- Rh4AgIn5 (space group R-3m): r2SCAN meta-GGA calculated band gap 0.00 eV
- cubic Mg<sub>2</sub>GeO<sub>4</sub> (space group No. 227), temperature: 300, grain: 20: Boltzmann equation in r²SCAN mean lattice thermal conductivity at 300 K by the Boltzmann equation in r2SCAN 33.72 W/(m K), lattice thermal conductivity in its worst direction at 300 K by the Boltzmann equation in r2SCAN 33.72 W/(m K), ratio of the best direction's lattice thermal conductivity to the worst's at 300 K by the Boltzmann equation in r2SCAN 1.00, mean width of the phonons, as a share of their frequency, at 300 K by the Boltzmann equation in r2SCAN 0.76 %, share of the lattice thermal conductivity that is tunnelling between modes at 300 K by the Boltzmann equation in r2SCAN 1.92 %, mean lattice thermal conductivity in r2SCAN at 300 K in grains of 20 nm 9 W/(m K)
- cubic CaHg<sub>3</sub>Ti<sub>4</sub>O<sub>12</sub> (space group No. 204): r2SCAN meta-GGA density 7.51 g/cm³, energy above competing phases 50 meV/atom, cohesive energy 5.25 eV/atom
- zinc-blende ZnS (space group F-43m), (110) surface: r2SCAN meta-GGA surface energy 0.55 J/m2
- monoclinic NaNb<sub>3</sub>O<sub>5</sub>F<sub>6</sub> (space group No. 15): r²SCANh net magnetic moment 0.00 μB/atom
- orthorhombic NiCu<sub>3</sub>Zn<sub>2</sub> (space group No. 47), spin-orbit: if heavy: phonons alone in r²SCAN, at 300 K phonon-limited resistivity at 300 K in r2SCAN, with any correction for spin-orbit coupling 4.08 μΩ cm, mean free path of electrons at 300 K in r2SCAN, with any correction for spin-orbit coupling 21.7 nm
- rhombohedral Bi<sub>4</sub>CuRh<sub>4</sub>SnIr<sub>3</sub>Te<sub>3</sub>Se<sub>8</sub> (space group No. 146), temperature: 600, bands: hse06, carriers: electrons, doping: 19: strained cells' levels (r²SCAN, without spin-orbit coupling) electrons' deformation potential 3.1 eV
- orthorhombic CaAlO(BO<sub>3</sub>) (space group No. 56): r2SCAN meta-GGA volume 12.9 Å³/atom; vs experiment: CaAlO(BO3) (Ccc2): volume = 12.89 Å³/atom (diffraction)
- hexagonal LaCuO<sub>2</sub> (space group No. 194): r2SCAN meta-GGA calculated band gap 2.75 eV
- tetragonal NH<sub>4</sub>AlGeO<sub>4</sub> (space group No. 82): HSE06 hybrid DFT calculated band gap 6.00 eV
- CaMnO3 (space group Cmcm): r²SCAN+U with independent particles and r²SCAN+U's gap spread of the onset of absorption between polarisations 0.31 eV, electronic permittivity by independent particles 6.72, absorption coefficient at 589 nm 8.98 per μm, limiting solar efficiency of a film 50 nm thick 11.7 %
- (111)-oriented orthorhombic Zr<sub>11</sub>Sn<sub>2</sub>Te<sub>3</sub> surface (space group No. 22): r²SCAN+rVV10 surface energy 1.41 J/m2
- rhombohedral GeSb<sub>2</sub>Te<sub>4</sub>, temperature: 600, bands: hse06: Boltzmann transport with scattering in proportion to the density of states (r²SCAN's bands fitted to HSE06's, with spin-orbit coupling) Seebeck coefficient without doping at 600 K, with scattering in proportion to the density of states 74 μV/K
- monoclinic CaMgN (space group No. 12): r2SCAN meta-GGA formation energy -0.78 eV/atom
- monoclinic Cu<sub>3</sub>Co<sub>2</sub>AlO<sub>6</sub> (space group No. 12): r²SCAN+U net magnetic moment 0.00 μB/atom
- monoclinic Ga<sub>2</sub>GeB<sub>2</sub>O<sub>8</sub> (space group No. 14): r2SCAN meta-GGA formation energy -2.17 eV/atom